DFT results

At the mBEEF level, trigonal Mo3Ge2Sn (space group P3m1, no. 156) shows a computed VBM–CBM gap of 0.00 eV.
According to r2SCAN, rhombohedral CuV3Hf2 (space group R-3m, no. 166) (on the lattice of Hf2V3Pt) has a computed VBM–CBM gap of 0.00 eV.
According to HISS, tetragonal ordered Ba0.5Sr0.5GaGe (space group P4mm, no. 99) has a computed VBM–CBM gap of 0.00 eV.
At the DD-r2SCANH level, Cs2PbClBr5 (space group I4mm) shows a computed VBM–CBM gap of 2.78 eV.
In the lab, TiSe2 (P-3m1) shows a band gap of 0.07 eV. At the r2SCAN level, cubic TiSe2 (space group Fd-3m, no. 227) shows a computed VBM–CBM gap of 0.00 eV.
At the r2SCAN50+SOC level, rhombohedral ordered BaS0.25Se0.75 (space group R-3m, no. 166) (on the lattice of Pb4SSe3) shows a computed VBM–CBM gap of 4.45 eV.
According to evGW0@r2SCAN, orthorhombic GaYMgO4 (space group Imma, no. 74) has a computed VBM–CBM gap of 5.00 eV.
According to HSE12s, TiRu3C2N2 (space group I4/mmm) has a computed VBM–CBM gap of 0.00 eV.